DFT results

[PBE0@PBE] sodium germanate [#36]: computed band gap Eg = 5.62 eV
[r2SCAN+D3(BJ)] W₂SSe₂Te [#8], two-dimensional crystal, 1L: average nearest-neighbor distance ⟨dNN⟩ = 2.502 Å, vertical distance between the top and bottom atoms = 3.515 Å, lattice constant a = 3.327 Å, cell length b = 5.750 Å
[PET-OMat-S (machine-learned potential)] YScAlN₃ [#12]: incompressibility = 177 GPa
[GGA-PBE] gallium [#64], (010) facet, 15.5 Å thin film: computed band gap Eg = 0.00 eV [observed: bulk Ga (Cmce): band gap 0 eV (a metal, no gap)]
[SevenNet-0 (machine-learned potential)] Y2C2IBr, P substituting for Br in a sheet, 1 in 4: ΔE_sub = 3.07 eV
[GGA-PBE] Pb₃S₂Se [#44]: atomic volume = 28.2 Å3/atom
[SevenNet-0+D3(BJ) (machine-learned potential)] Na₂H₈AsPO₁₀ [#6]: VRH shear modulus G = 15.91 GPa, E_VRH = 41.58 GPa, frequency of the highest optical mode at Γ in the computed cell = 3385 1/cm, E_mix (ref. NaH₄AsO₅ and NaH₄PO₅, both P21/m) = 0.964 meV per atom, ν_VRH = 0.307, vL (polycrystal) = 4.848 km s⁻¹
[LAK] NbWMoSi₆ [#44], Nᵢ (q = 0), 27-atom supercell, referenced to the pure elements (remark: doubtful: it includes the strain energy of another functional's geometry): defect formation enthalpy ΔHf = 2.42 eV
[SevenNet-0 (machine-learned potential)] W₃MoSe₄Te₄ [#25], Bi_Te (next to 1 Mo and 2 W), substitution level 1/8 (remark: doubtful: it includes the strain energy of another functional's geometry): ΔE_sub = 0.92 eV
[GGA-PBE] gallium(III) nitride, Mn_Ga, substitution level 1/18: lattice constant a = 3.219 Å, c = 5.254 Å, mean distance between the dopant and its 4 nearest neighbours = 1.986 Å, relative change in mean atomic volume = 0.119 %
[r²SCAN] rutile stannic oxide, (100) facet, 7.2 Å thin film: ionization potential = 8.28 eV [observed: SnO2 (rutile, P42/mnm): ionisation energy 8.5 eV]
[GGA-PBE] Sn₄S₅Se₂Te [#8], As_Se, substitution level 1/4: ΔE_sub = 1.34 eV
[vdW-DF-cx] MoPt, (001) surface slab, ~10 Å thick ({10-10} of the parent hexagonal lattice), outermost Pt replaced by Ag: WF = 4.73 eV
[PBE+D3] InGaSSe [P-3m1], sheet, 2 layers: conduction band minimum below the vacuum level = 4.58 eV
[GGA-PBE] CdSnSb₂, (11-20) surface slab, roughly 7 angstroms thick, using the ordered phase's crystallographic axes, outermost antimony atoms replaced by arsenic: average nearest-neighbor distance ⟨dNN⟩ = 2.733 Å, vertical distance between the top and bottom atoms = 5.020 Å, distance from a substituted site to the nearest host atom in the film = 2.590 Å
[GGA-PBE] tungsten mononitride [#186], (10-10) facet, 7.6 Å thin film: average DOS within approximately ±0.4 eV of the Fermi level = 0.591 states/eV per atom
[PET-OMAD-S (machine-learned potential)] ZrSiC₂ [#156]: heat of formation = -0.03 eV/atom
[RPBE] MgO, (110) film, about 7 Å thick, with Zn for the outermost Mg: conduction band minimum below the vacuum level = 4.49 eV
[PW91] KScHf₂O₆ [#25]: heat of formation = -3.10 eV/atom
[GGA-PBE] germanium, Cuᵢ (q = 0), supercell size: 32 atoms: greatest distance moved by any host atom = 0.060 Å
[LDA] MnZnS2, (110) film, about 7 Å thick ({100} on the underlying cubic axes), with Mg for the outermost Mn (remark: doubtful): spin polarization around the Fermi energy = 18.85 %
[r2SCAN+D4] indium monoselenide [#160], two-dimensional crystal, 2-layer stack: conduction band minimum below the vacuum level = 4.43 eV [observed: InSe (layered, R3m): electron affinity 4.45 eV (few layers)]
[PET-OMat-S+D3(BJ) (machine-learned potential)] Cd₂HgSTe₂ [#44]: atomic volume = 31.5 Å3/atom
[r²SCAN] HfTi2TaSi8 [Pm], neutral Ti-on-Si antisite (site 6 of 8), 24-atom cell: average DOS within approximately ±0.4 eV of the Fermi level = 0.352 states/eV per atom
[LDA] Hf₄NbN₅ [#166], Ta_Hf (site 1 of 2), dopant: Ta, 8.33%: average DOS within approximately ±0.4 eV of the Fermi level = 0.291 states/eV per atom
[MACE-MPA-0 (machine-learned potential)] CoNiB [#46]: atomic volume = 8.7 Å3/atom
[GGA-PBEsol] Hf2ZrCN2 [P-3m1], (10-10) surface, 11.2 Å film: WF = 3.79 eV
[HSE06] InGaAl₃As₅ [#160], (11-20) facet, 8.2 Å thin film: conduction band minimum below the vacuum level = 3.85 eV
[GGA-PBE] In₄AsSb₂P [#6], V_As (q = 0), supercell size: 32 atoms (remark: doubtful): M_tot per cell = 0.112 Bohr magnetons, maximum site-projected spin moment = 0.009 Bohr magnetons
[GGA-PBE] zirconium germanate [#65], (010) facet, 6.7 Å thin film: ionization potential = 7.60 eV
[PET-OMat-S (machine-learned potential)] CoCu [#166]: VRH shear modulus G = 70.24 GPa, E_VRH = 185.1 GPa, C11 = 305.2 GPa, C12 = 137.3 GPa, C13 = 87.24 GPa, C33 = 292.2 GPa
[GGA-PBEsol] zirconium oxide [#137], (100) facet, 5.4 Å thin film (remark: doubtful: it includes the strain energy of another functional's geometry): surface energy γ = 1.80 J/m^2 [observed: ZrO2 (tetragonal, P42/nmc): mean surface energy 0.9 J/m² (powder, nanostructure, surface enthalpy, nanocrystalline, area from XRD crystallite size, oxide melt solution calorimetry)]